Simulation summary

Crystal, Space group, Theory, Remark, Result, observed
manganosite (manganese(II) oxide), -, LAK, -, TO phonon frequency at Γ 232 1/cm, "zone-centre TO phonon 268 cm⁻¹ (298 K, infrared absorption)"
Cu3Pt, Pm-3m, "PET-MAD (a learned potential that was trained on r²SCAN), at its own relaxed structure and not DFT's", -, ΔE_f -0.2 eV per atom, "formation enthalpy -43.19 kJ/mol (powder, direct synthesis calorimetry)"
rutile titanium dioxide, -, MS2, -, bulk modulus B_0 230 GPa, bulk modulus 215 GPa (rutile)
chalcopyrite CuInSe2, I-42d, revTPSS, -, elastic stiffness coefficient c33 75.6 GPa; elastic stiffness coefficient c44 29.1 GPa; elastic stiffness coefficient c66 28.9 GPa, -
wolframite-type zinc tungstate, -, DFT (r2SCAN), -, volume 11 Å^3/atom, volume 11.03 Å³/atom (diffraction)
kosmochlor (CrNaO6Si2), -, HSE06+D3, -, ΔE_f -2.7 eV per atom, -
Cu6La4MnS10, P-1, r²SCAN0, in its own antiferromagnetic order, total magnetic moment per atom 0.0 Bohr magnetons per atom, -
LaRu4Sb12, Im-3, optB88-vdW, -, length of lattice vector a 9.408 angstrom, a = 9.278 Å (filled skutterudite)
Al3H3Mn2O14Si3, P21/m, BEEF-vdW, -, G (polycrystalline average) 72.8 GPa; isotropic Young's modulus 183 GPa; ν (polycrystalline) 0.255; elastic stiffness coefficient c11 201 GPa; elastic stiffness coefficient c12 79.9 GPa; elastic stiffness coefficient c13 75.8 GPa, -
Mo2N (dimolybdenum nitride), I41/amd, DFT (PBEsol), -, G (polycrystalline average) 106 GPa; isotropic Young's modulus 287 GPa; ν (polycrystalline) 0.352; elastic stiffness coefficient c11 604 GPa; elastic stiffness coefficient c12 147 GPa; elastic stiffness coefficient c13 248 GPa, "Mo2N (fcc, Fm-3m): Young's modulus 401 GPa (film, nanoindentation)"
InP (indium phosphide), -, PBE0, -, length of lattice vector a 5.896 angstrom, "a = 5.869 Å (zincblende, table headed low temperature)"
Hg2Pt, P4/mmm, DFT (r2SCAN), -, length of lattice vector a 4.765 angstrom; c lattice constant 2.951 angstrom, "a = 4.68, c = 2.91 Å"